First-principles data

| Compound | Symmetry | Case | Functional | Remark | Result | experimental value |
|---|---|---|---|---|---|---|
| rubidium sodium scandium telluride (RbNa2Sc3Te6) | Cm, no. 8 | - | GGA-PBEsol | - | atomic volume 30.2 Å³/atom | - |
| indium hafnium oxide (In4HfO8) | C2/m, no. 12 | - | MACE-MPA-0 (machine-learned potential) | without LO-TO splitting | highest-frequency Γ mode without LO–TO splitting 688 cm⁻¹ | - |
| CaAg2SnTe4 | I-42m | - | r2SCAN meta-GGA | - | atomic volume 36.0 Å³/atom | - |
| C49 HfSi2 | Cmcm, no. 63 | at 4 gigapascals | MACE-MPA-0 (machine-learned potential) | - | atomic volume 15.7 Å³/atom | HfSi2 (Cmcm) at ambient pressure: volume 16.23 Å³/atom (diffraction) |
| YNi4Ga intermetallic | Cmmm, no. 65 | lattice parameters set to YNi4Si values | DFT-LDA | - | density of states N(E) averaged over approximately E_F ± 0.2 eV 0.480 states/eV per atom | - |
| Mo6PtAl intermetallic | Pm-3, no. 200 | - | PET-OMAD-S (machine-learned potential) | - | atomic volume 15.1 Å³/atom | - |
| GeSe2 | P63mc, no. 186 | - | HISS | doubtful | calculated direct gap E_g,dir 0.862 eV | GeSe2 (P21/c): band gap 2.5 eV (crystalline) |
| zinc titanium oxide (Zn2TiO4) | Imma, no. 74 | - | HISS | - | atomic volume 10.7 Å³/atom | Zn2TiO4 (P4322): volume 10.81 Å³/atom (diffraction) |
| titanium gallium boride (TiGaB) | P-6m2, no. 187 | -1% biaxial strain parallel to (0001) | HSE06 hybrid DFT | - | density of states N(E) averaged over approximately E_F ± 0.2 eV 0.102 states/eV per atom; E(ε) − E(0) 3.601 meV per atom; average in-plane stress (tensile positive) -4.879 GPa | - |
| Ba2InPO6 | Fm-3m, no. 225 | (001)-plane biaxial strain: +2.25%, cell clamped out of plane | r2SCAN meta-GGA | without LO-TO splitting | highest-frequency Γ mode without LO–TO splitting 695 cm⁻¹ | - |
| MoPt2 intermetallic | I4/mmm, no. 139 | lattice parameters set to TaPt2 values | GAM | doubtful: the average over energy may be far from the value at the Fermi level itself, and can even change the other way | density of states N(E) averaged over approximately E_F ± 0.2 eV 0.981 states/eV per atom | - |
| Ti6GaSn2 | P-62m | - | GGA-PBEsol | - | atomic volume 17.7 Å³/atom | - |
| Ga3SeS2 | P-1, no. 2 | - | DFT-LDA | - | directional harmonic mean hole mass ⟨1/m_h*⟩⁻¹ 0.289 m0; GaS–GaSe mixing energy (R-3m endmembers as reference) 2.041 meV per atom | - |
| WTe3Se8 | R-3m, no. 166 | at 3 gigapascals | r2SCAN+rVV10 | - | volume change -7.618 % | - |
| HfNbZn2 | Fm-3m | - | DFT-LDA | - | lowest zone-center optical phonon frequency (negative if imaginary) 149.1 cm⁻¹ | - |
| In2Al2PBi3 | P-4m2, no. 115 | - | PET-OMAD-S (machine-learned potential) | - | elastic stiffness coefficient c44 27.29 GPa; Poisson's ratio (Hill) 0.295; longitudinal wave velocity of the polycrystalline aggregate 3.374 km s⁻¹; transverse wave speed c_T in a polycrystalline solid 1.820 km s⁻¹; Debye temperature Θ_D from the average sound velocity 191.5 K | - |